Simulation summary

Q: What does DFT-PBEsol give for CuCd5 (Pmmm)?
A: The mean atomic volume is 19 Å3/atom.

Q: What does hybrid DFT (HSE06) give for AlCu4Sc5 (P4/mmm) (+3% uniaxial strain along [100])?
A: The mean atomic volume is 18 Å3/atom.

Task: estimate the rigid-ion Morse (force field) result for Gd2Sn2O7 (Fd-3m).
Answer: mean atomic volume 13 Å3/atom

Task: estimate the DFT (r2SCAN) result for La3NbO7 (Pnma) (+1.2% biaxial strain in the (100) plane).
Answer: mean atomic volume 15 Å3/atom
Experimentally, unstrained La3NbO7 (Pnma) has a volume of 14.94 Å³/atom (diffraction).

Q: What does hybrid DFT (HSE06) give for CoGeF4 (C2/c) (at 3 GPa)?
A: The mean atomic volume is 13 Å3/atom.

Q: What does DFT (r2SCAN) give for Zn5Cd3Te8 (R3m) (at 3 GPa)?
A: The mean atomic volume is 29 Å3/atom.

Task: estimate the DFT (r2SCAN) result for Sn9Si7 (P3m1).
Answer: mean atomic volume 28 Å3/atom

Q: What does SevenNet-l3i5 (machine-learned potential) give for Ni4Pd3Pt (I4/mmm) (-3% biaxial strain in the (001) plane)?
A: The mean atomic volume is 13 Å3/atom.

Q: What does MACE-MPA-0 (machine-learned potential) give for Li4K2SbAs (Pmm2) (+1.5% biaxial strain in the (001) plane)?
A: The mean atomic volume is 26 Å3/atom.

Q: What does DFT (r2SCAN) give for Zn3Hg2S4Se (I-4m2)?
A: The mean atomic volume is 23 Å3/atom.

Q: What does DFT (r2SCAN) give for Al6CuNiRh2 (Amm2)?
A: The mean atomic volume is 13 Å3/atom.

Task: estimate the DFT-PBEsol result for FeTa6P2 (P-62m).
Answer: mean atomic volume 15 Å3/atom

Q: What does r2SCAN+rVV10 give for Sc2CuGeO5 (P3m1)?
A: The mean atomic volume is 12 Å3/atom.

Task: estimate the DFT-PBEsol result for Mo5Ni2 (C2/m).
Answer: mean atomic volume 14 Å3/atom

Task: estimate the HISS result for LaYSbP (R3m).
Answer: mean atomic volume 29 Å3/atom

Q: What does vdW-DF-C09 give for ZnCaSSe (P63mc)?
A: The mean atomic volume is 27 Å3/atom.

Q: What does hybrid DFT (HSE06) give for PdIn5 (P4/mmm)?
A: The mean atomic volume is 25 Å3/atom.

Task: estimate the MACE-MPA-0 (machine-learned potential) result for CdNaRbTe2 (P2/c).
Answer: mean atomic volume 39 Å3/atom

Task: estimate the PET-OMat-S (machine-learned potential) result for SnRhU (P-62m).
Answer: mean atomic volume 21 Å3/atom

Q: What does MS-PBEl give for Bi2Al3AgSe2 (P-4m2) (at 2 GPa)?
A: The mean atomic volume is 28 Å3/atom.

Task: estimate the DFT-PBEsol result for GaPdIrFe (F-43m).
Answer: mean atomic volume 14 Å3/atom

Task: estimate the hybrid DFT (HSE06) result for Ba2Pt3CuSn4 (P-4m2) (+3% uniaxial strain along [001]).
Answer: mean atomic volume 24 Å3/atom

Q: What does PET-OMAD-S (machine-learned potential) give for Cu3Ag5 (P2/m)?
A: The mean atomic volume is 15 Å3/atom.

Q: What does DFT (r2SCAN) give for Sr2Ni2As2N (C2/m) (-1% uniaxial strain along [001])?
A: The mean atomic volume is 19 Å3/atom.

Q: What does DFT-PBEsol give for FeSi-type CrGe?
A: The mean atomic volume is 13 Å3/atom.

Q: What does DFT (r2SCAN) give for Sn2ZrHfAs2 (P4mm)?
A: The mean atomic volume is 22 Å3/atom.

Q: What does r2SCAN+SOC give for pyrochlore Zr2La2O7?
A: The mean atomic volume is 14 Å3/atom.
Measurements on Zr2La2O7 (Fd-3m) find a volume of 14.26 Å³/atom (diffraction).

Task: estimate the PET-OMat-S (machine-learned potential) result for Ni7PtSi8 (Cm).
Answer: mean atomic volume 13 Å3/atom

Task: estimate the DFT (r2SCAN) result for Cd5SSeTe3 (Cm) (+1.5% biaxial strain in the (001) plane).
Answer: mean atomic volume 32 Å3/atom

Task: estimate the DFT (r2SCAN) result for FeNaP (P4/nmm) (at 3 GPa).
Answer: mean atomic volume 15 Å3/atom

Q: What does HSE06+D3 give for YOBr (P4/nmm)?
A: The mean atomic volume is 21 Å3/atom.

Task: estimate the DFT (r2SCAN) result for FeBi2MnO6 (R-3).
Answer: mean atomic volume 12 Å3/atom